Simulation summary

RPBE predicts that Co-alloyed Ir(111), with a top-layer Co fraction of 0.25 (remark: the added element's arrangement is assumed) has a workfunction of 5.21 eV.
Experimentally, Pt2 Si1 (I4/mmm) has a work function of 5.6 eV. RPBE//rev-vdW-DF2 predicts that the (100) Pt2 Si1 surface [I4/mmm, no. 139] (axes: 4.0 × 4.0 × 6.0 Å) (remark: not checked against measurements) has a workfunction of 5.04 eV.
RPBE//rev-vdW-DF2 predicts that the (201) Rh1 Si1 surface [Pnma, no. 62] (outer planes as cut: RhSi/Rh/Si/Si at depths of 0.0/0.3/0.6/1.0 Å, axes: 5.6 × 3.1 × 6.4 Å) (remark: not checked against measurements) has a workfunction of 4.40 eV.
PBEsol gives Ir-alloyed Ta(110), with a top-layer Ir fraction of 0.25 (remark: the added element's arrangement is assumed) a workfunction of 4.61 eV.
RPBE on rescaled PBEsol geometries predicts that the (132) Ni1 Si2 surface (fluorite structure, unreconstructed, terrace ending in a whole Si-Ni-Si layer, vicinal to (111), second lowest-energy edge termination in PBEsol at midway chemical potentials, whose least coordinated atom is Si with 5 neighbours, with 1 more Si atom per period than the crystal and its terraces would have) (remark: not checked against measurements) has a workfunction of 4.65 eV.
Experimentally, Al1 Ni1 (Pm-3m) has a work function of 4.8 eV (single crystal, (110) face). RPBE//rev-vdW-DF2 gives the (111) Al1 Ni1 surface [Pm-3m, no. 221] (outer planes as cut: Al/Ni/Al/Ni at depths of 0.0/0.8/1.7/2.5 Å) (remark: not checked against measurements) a workfunction of 4.25 eV.
RPBE//rev-vdW-DF2 predicts that the (011) surface of Rh2Si [Pnma] (outer planes as cut: Si2/Rh2/Rh2/Rh2 at depths of 0.0/0.1/1.1/1.4 Å, axes: 5.5 × 3.9 × 7.4 Å) (remark: not checked against measurements) has a workfunction of 4.55 eV.
RPBE//rev-vdW-DF2 gives the (100) Mo5 Si3 surface [I4/mcm, no. 140] (outer planes as cut: Mo2/Si2/Mo2/Mo2 at depths of 0.0/0.9/1.4/1.9 Å, axes: 9.7 × 9.7 × 4.9 Å) (remark: not checked against measurements) a workfunction of 3.80 eV.
r²SCAN on r²SCAN+rVV10 geometries predicts that the clean (111) surface of copper has a workfunction of 4.85 eV.
When Si2 W1 (I4/mmm) is measured, the work function is 4.7 eV (approximate mid-value of reported values). rev-vdW-DF2 predicts that the (211) Si2 W1 surface [I4/mmm, no. 139] (outer planes as cut: W/Si/Si/W at depths of 0.0/0.5/0.9/1.4 Å, axes: 3.2 × 3.2 × 7.9 Å) (remark: not checked against measurements) has a workfunction of 4.10 eV.
r2SCAN gives cleavage fracture along a (111) sheet of H_i defects in Al [Fm-3m, no. 225] (3.63 H per nm² or 1 per 4 primitive cells of the plane, neutral cell, cut between atomic planes 2.30 Å apart, with H on the relaxed surface after cleaving) a workfunction (of the face with H) of 3.97 eV.
Measurements on Nb1 Si2 (P6222) find a work function of 4.2 eV. RPBE//rev-vdW-DF2 predicts that the (11-21) Nb1 Si2 surface [P6_422, no. 181] (outer planes as cut: NbSi2/Si/NbSi/Si at depths of 0.0/0.3/0.4/1.8 Å) (remark: not checked against measurements) has a workfunction of 4.14 eV.
RPBE on r²SCAN+rVV10 geometries gives (2×2)-O/Ru(0001) (0.25 ML, hcp hollow) a workfunction of 5.02 eV.
In experiments on Ni2 Si1 (Pnma), the work function is 4.9 eV. RPBE//rev-vdW-DF2 predicts that the (010) Ni2 Si1 surface [Pnma, no. 62] (axes: 5.0 × 3.7 × 7.0 Å) (remark: not checked against measurements) has a workfunction of 4.79 eV.
When the (100) surface of Pt (Fm-3m) is measured, the work function is 5.84 eV (fcc, single crystal, (100) face, field emission probe hole). r2SCAN predicts that the (100) Pt surface [Fm-3m, no. 225] (15.8 Å slab, relaxed in the 1×1 cell, cut between atomic planes 1.97 Å apart) (remark: a lower, probably false magnetic state was set aside) has a workfunction of 5.75 eV.
r²SCAN+rVV10//rev-vdW-DF2 predicts that the (110) Si1 Ti1 surface [Pnma, no. 62] (outer planes as cut: Ti/Si/Si/Ti at depths of 0.0/0.4/0.7/1.1 Å, axes: 6.5 × 3.6 × 5.0 Å) (remark: not checked against measurements) has a workfunction of 4.13 eV.
PBEsol gives Cu-alloyed Mo(110), with a top-layer Cu fraction of 0.25 (remark: the added element's arrangement is assumed) a workfunction of 4.51 eV.
Experiment gives Mo1 Si2 (I4/mmm) a work function of 4.73 eV. rev-vdW-DF2 predicts that the (211) Mo1 Si2 surface [I4/mmm, no. 139] (outer planes as cut: Mo/Si/Si/Mo at depths of 0.0/0.5/0.9/1.4 Å, axes: 3.2 × 3.2 × 7.9 Å) (remark: not checked against measurements) has a workfunction of 3.99 eV.
Experiment gives Pd2Si (P-62m) a work function of 5.1 eV (approximate mid-value of reported values). rev-vdW-DF2 predicts that the (20-21) surface of Pd2Si [P-62m] (outer planes as cut: Pd/Si/Pd/Pd2Si at depths of 0.0/0.1/0.4/0.5 Å) (remark: not checked against measurements) has a workfunction of 5.06 eV.
r2SCAN gives the (100) Al2 Pt1 surface [Fm-3m, no. 225] (fluorite-type structure, 17.7 Å slab, with a stepped cut in a cell of 4.17 × 8.34 Å) a workfunction (the lower of its 2 distinct values) of 4.11 eV and a workfunction (the higher of its 2 distinct values) of 4.53 eV.
r²SCAN+rVV10 on rescaled PBEsol geometries gives the (7 7 -2) facet of W [Im-3m, no. 229] (unreconstructed, vicinal to (110)) (remark: not checked against measurements) a workfunction of 4.66 eV.
Experimentally, Al3 Zr1 (phase not stated) has a work function of 3.31 eV (1400 K, approximate). RPBE//rev-vdW-DF2 gives the (112) Al3 Zr1 surface [I4/mmm, no. 139] (outer planes as cut: AlZr/Al2/AlZr/Al2 at depths of 0.0/0.7/1.4/2.1 Å, axes: 4.0 × 4.0 × 17.3 Å) (remark: not checked against measurements) a workfunction of 4.01 eV.
r²SCAN+rVV10//rev-vdW-DF2 gives the (103) Al3 V1 surface [I4/mmm, no. 139] (outer planes as cut: Al/Al/V/Al at depths of 0.0/0.6/1.1/1.7 Å, axes: 3.8 × 3.8 × 8.3 Å) (remark: not checked against measurements) a workfunction of 4.47 eV.
In the lab, Al3 Ta1 (phase not stated) shows a work function of 3 eV (1500 K, approximate). rev-vdW-DF2 gives the (102) Al3 Ta1 surface [I4/mmm, no. 139] (axes: 3.8 × 3.8 × 8.6 Å) (remark: not checked against measurements) a workfunction of 4.36 eV.